crystal & space group & system & functional & remark & result & observed \\
\hline
CuSbS$_{2}$ & R3m & at 4 GPa & r2SCAN & - & a 3.579 Å; c 22.09 Å; ρ$_{calc}$ 5.070 g/cm³; average nearest-neighbor distance ⟨d$_{NN}$⟩ 2.315 Å; shortest bond length from Sb to its first coordination sphere 2.688 Å; first-shell Sb bond distance (max.) 2.746 Å & CuSbS2 (orthorhombic, Pnma) at ambient pressure: density 4.98 g/cm³ \\
4H-SnS$_{2}$ & - & - & PBE+D3(BJ) & - & a 3.669 Å; c 11.60 Å; ρ$_{calc}$ 4.490 g/cm³; average nearest-neighbor distance ⟨d$_{NN}$⟩ 2.584 Å; shortest interatomic distance involving Sn 2.583 Å & a = 3.647, c = 11.811 Å (4-layer polytype); SnS2 (P-3m1): density 4.5 g/cm³ (288 to 298 K) \\
Ba2CdOsO6 & Fm-3m & at 3 GPa & PBEsol & - & a 8.221 Å; ρ$_{calc}$ 8.048 g/cm³; average nearest-neighbor distance ⟨d$_{NN}$⟩ 2.138 Å; mean bond length between the Cd site and its 6 nearest neighbours 2.203 Å & Ba2CdOsO6 (Fm-3m) at ambient pressure: a = 8.319 Å (powder, 295 K, X-ray diffraction) \\
BiSb$_{3}$Se$_{6}$ & - & 2D slab & PBEsol & - & a 4.025 Å; cell parameter along the b axis 6.982 Å; average nearest-neighbor distance ⟨d$_{NN}$⟩ 2.805 Å; thickness d from the bottommost to the topmost atom 6.900 Å & - \\
BiSbSe2Te & R3m & -0.75% biaxial strain in the (0001) plane & PBE+D3(BJ) & - & a 4.140 Å; c 28.99 Å; ρ$_{calc}$ 7.133 g/cm³; average nearest-neighbor distance ⟨d$_{NN}$⟩ 2.900 Å; shortest bond length from Sb to its first coordination sphere 2.817 Å; first-shell Sb bond distance (max.) 3.132 Å & unstrained BiSbSe2Te (R3m): a = 4.16, c = 29.41 Å (powder XRD of crushed crystals) \\
potassium magnesium manganese fluoride (K$_{2}$MgMnF$_{6}$) & P4/mmm & - & PBE+U & - & a 4.163 Å; c 8.307 Å & - \\
intermetallic Cu$_{2}$NiSn & Amm2 & biaxially strained by -2% in the (001) plane & PBEsol & - & a 4.167 Å; cell parameter along the b axis 5.321 Å; c 9.437 Å; ρ$_{calc}$ 9.665 g/cm³; average nearest-neighbor distance ⟨d$_{NN}$⟩ 2.551 Å; shortest bond length from Cu to its first coordination sphere 2.499 Å & - \\
NaAgSc2Te2Se2 & P4/mmm & - & r2SCAN & - & a 5.717 Å; c 5.876 Å; ρ$_{calc}$ 5.481 g/cm³; average nearest-neighbor distance ⟨d$_{NN}$⟩ 2.859 Å; shortest bond length from Sc to its first coordination sphere 2.859 Å; first-shell Sc bond distance (max.) 2.938 Å & - \\
manganese tungsten antimonide (MnWSb$_{2}$) & P$\bar{3}$m1 & at 4.5 GPa & PBE & - & a 3.887 Å; c 5.964 Å; ρ$_{calc}$ 10.26 g/cm³; average nearest-neighbor distance ⟨d$_{NN}$⟩ 2.670 Å; shortest bond length from Sb to its first coordination sphere 2.645 Å; first-shell Sb bond distance (max.) 2.746 Å & - \\
dysprosium nickel indium germanide (Dy$_{4}$Ni$_{2}$InGe$_{4}$) & C2/m & - & PBE & - & a 15.52 Å; cell parameter along the b axis 4.244 Å; c 7.047 Å; lattice angle β of the conventional cell 108.7 deg & - \\
Ca2CoAg & P4/mmm & - & PBEsol & - & a 3.441 Å; c 7.210 Å; ρ$_{calc}$ 4.803 g/cm³; average nearest-neighbor distance ⟨d$_{NN}$⟩ 2.978 Å; shortest bond length from Ag to its first coordination sphere 3.139 Å; first-shell Ag bond distance (max.) 3.605 Å & - \\
Ca$_{4}$AsBiO & I4mm & - & PBE & - & a 4.638 Å; c 16.46 Å; ρ$_{calc}$ 4.318 g/cm³; average nearest-neighbor distance ⟨d$_{NN}$⟩ 2.637 Å & - \\
Co$_4$P$_{12}$Pr & Im$\bar{3}$ & - & PBE & - & a 7.823 Å & - \\
NaHZr$_{2}$O$_{5}$ & Cm & - & PBE & - & a 18.08 Å; cell parameter along the b axis 3.845 Å; c 3.433 Å; ρ$_{calc}$ 4.010 g/cm³; average nearest-neighbor distance ⟨d$_{NN}$⟩ 1.828 Å; lattice angle β of the conventional cell 96.40 deg & - \\
MnFe2Ge & R-3m & - & PBE & doubtful & a 4.027 Å; c 9.886 Å; ρ$_{calc}$ 8.585 g/cm³; average nearest-neighbor distance ⟨d$_{NN}$⟩ 2.445 Å; shortest bond length from Fe to its first coordination sphere 2.441 Å; first-shell Fe bond distance (max.) 2.886 Å & - \\
CdZnTe2 & P4/mmm & - & PBEsol & - & a 4.127 Å; c 5.833 Å; ρ$_{calc}$ 7.239 g/cm³; average nearest-neighbor distance ⟨d$_{NN}$⟩ 2.917 Å & - \\
InTe & C2/m & -1.5% biaxial strain in the (001) plane & PBE+D3(BJ) & - & a 12.20 Å; cell parameter along the b axis 4.389 Å; c 4.852 Å; ρ$_{calc}$ 6.591 g/cm³; average nearest-neighbor distance ⟨d$_{NN}$⟩ 2.863 Å; shortest bond length from Te to its first coordination sphere 2.897 Å & unstrained InTe (I4/mcm): density 6.29 g/cm³ (298 K) \\
Sc3InAlN5 & R3m & +2% biaxial strain in the (0001) plane & PBEsol & - & a 3.202 Å; c 37.98 Å; ρ$_{calc}$ 5.122 g/cm³; average nearest-neighbor distance ⟨d$_{NN}$⟩ 2.219 Å; shortest bond length from N to its first coordination sphere 2.143 Å; first-shell N bond distance (max.) 2.335 Å & - \\
Sc2CS & P3m1 & -2.25% biaxial strain in the (0001) plane & PBE & - & a 3.717 Å; c 6.543 Å; ρ$_{calc}$ 2.842 g/cm³; average nearest-neighbor distance ⟨d$_{NN}$⟩ 2.201 Å; shortest bond length from C to its first coordination sphere 2.052 Å; first-shell C bond distance (max.) 2.230 Å & - \\
In$_{3}$As$_{2}$Sb & I$\bar{4}$m2 & - & PBE & - & a 4.495 Å; c 18.89 Å; ρ$_{calc}$ 5.361 g/cm³; average nearest-neighbor distance ⟨d$_{NN}$⟩ 2.724 Å & - \\
sodium vanadium fluoride (NaVF$_{5}$) & Pnma & - & PBE+U & - & a 6.448 Å; cell parameter along the b axis 8.241 Å; c 7.919 Å & - \\
beta-FeB & Pnma & biaxially strained by -2.4% in the (100) plane & PBE & - & a 5.559 Å; cell parameter along the b axis 2.877 Å; c 3.899 Å; ρ$_{calc}$ 7.100 g/cm³; average nearest-neighbor distance ⟨d$_{NN}$⟩ 1.930 Å; shortest bond length from Fe to its first coordination sphere 2.096 Å & FeB (Pnma): a = 5.501, b = 2.948, c = 4.06 Å (powder X-ray diffraction, on the paper's own axes); unstrained FeB (Pnma): density 6.75 g/cm³ \\
mikasaite (Fe$_{2}$S$_{3}$O$_{12}$) & - & biaxially strained by -1% in the (0001) plane & PBEsol & - & a 8.198 Å; c 22.58 Å; ρ$_{calc}$ 3.031 g/cm³; average nearest-neighbor distance ⟨d$_{NN}$⟩ 1.537 Å; shortest bond length from O to its first coordination sphere 1.475 Å; first-shell O bond distance (max.) 1.482 Å & unstrained Fe2S3O12 (rhombohedral, R-3): a = 8.236, c = 22.179 Å (single crystal, X-ray diffraction), density 3.1 g/cm³ (298 K) \\
mullite-type Bi$_{2}$Al$_{4}$O$_{9}$ & - & biaxially strained by +2% in the (001) plane & PBEsol & - & a 7.845 Å; cell parameter along the b axis 8.312 Å; c 5.656 Å; ρ$_{calc}$ 6.032 g/cm³; average nearest-neighbor distance ⟨d$_{NN}$⟩ 1.864 Å; shortest bond length from O to its first coordination sphere 1.755 Å & Bi2Al4O9 (Pbam): a = 7.72, b = 8.108, c = 5.703 Å (rotating-crystal X-ray diffraction, on the paper's own axes); unstrained Bi2Al4O9 (Pbam): density 6220 kg/m³, or 6.22 g/cm³ \\
D022 NbAl$_{3}$ & I4/mmm & - & PBE & - & a 3.852 Å; c 8.634 Å; ρ$_{calc}$ 4.507 g/cm³; average nearest-neighbor distance ⟨d$_{NN}$⟩ 2.724 Å; shortest bond length from Al to its first coordination sphere 2.724 Å; first-shell Al bond distance (max.) 2.893 Å & a = 3.842, c = 8.604 Å (D0_22, polycrystal, about 0.6 at.% Ni dissolved, X-ray diffraction); NbAl3 (DO22, I4/mmm): density 4.5 g/cm³ (approximate) \\
W$_{4}$SeTe$_{7}$ & P3m1 & biaxially strained by -1% in the (0001) plane & rev-vdW-DF2 & - & a 3.470 Å; c 28.11 Å; ρ$_{calc}$ 9.669 g/cm³; average nearest-neighbor distance ⟨d$_{NN}$⟩ 2.701 Å; shortest bond length from Te to its first coordination sphere 2.726 Å; first-shell Te bond distance (max.) 2.733 Å & - \\
magnesium cadmium sulfide (MgCd$_{2}$S$_{3}$) & P6$_{3}$mc & - & r2SCAN & - & a 4.117 Å; c 20.04 Å; ρ$_{calc}$ 3.900 g/cm³; average nearest-neighbor distance ⟨d$_{NN}$⟩ 2.497 Å; shortest bond length from S to its first coordination sphere 2.448 Å; first-shell S bond distance (max.) 2.552 Å & - \\
indium scandium nitride (In$_{5}$Sc$_{3}$N$_{8}$) & Cmm2 & biaxially strained by +1.5% in the (010) plane & PBEsol & - & a 7.100 Å; cell parameter along the b axis 6.913 Å; c 9.950 Å; ρ$_{calc}$ 5.583 g/cm³; average nearest-neighbor distance ⟨d$_{NN}$⟩ 2.130 Å; shortest bond length from N to its first coordination sphere 2.097 Å & - \\
magnesium lead sulfide (MgPbS$_{2}$) & Pmmn & - & PBEsol & - & a 3.840 Å; cell parameter along the b axis 5.691 Å; c 7.958 Å; ρ$_{calc}$ 5.645 g/cm³; average nearest-neighbor distance ⟨d$_{NN}$⟩ 2.657 Å & - \\
rutile NiF2 & P42/mnm & -1.6% biaxial strain in the (001) plane & PBEsol & - & a 4.560 Å; c 3.085 Å; ρ$_{calc}$ 5.006 g/cm³; average nearest-neighbor distance ⟨d$_{NN}$⟩ 1.959 Å; shortest bond length from F to its first coordination sphere 1.959 Å; first-shell F bond distance (max.) 1.995 Å & unstrained NiF2 (P42/mnm): density 4.7 g/cm³ (298 K); unstrained NiF2 (tetragonal, P42/mnm): a = 4.651, c = 3.084 Å \\
TiNb3CN3 & P4/mmm & -2% biaxial strain in the (001) plane & r2SCAN & - & a 4.304 Å; c 4.440 Å; ρ$_{calc}$ 7.684 g/cm³; average nearest-neighbor distance ⟨d$_{NN}$⟩ 2.152 Å; shortest bond length from Nb to its first coordination sphere 2.152 Å; first-shell Nb bond distance (max.) 2.220 Å & - \\
silver tantalum niobium oxide (Ag$_{2}$TaNbO$_{6}$) & R3 & biaxially strained by +3% in the (0001) plane & PBEsol & - & a 5.644 Å; c 13.38 Å; ρ$_{calc}$ 7.903 g/cm³; average nearest-neighbor distance ⟨d$_{NN}$⟩ 2.040 Å; shortest bond length from Nb to its first coordination sphere 1.927 Å; first-shell Nb bond distance (max.) 2.088 Å & - \\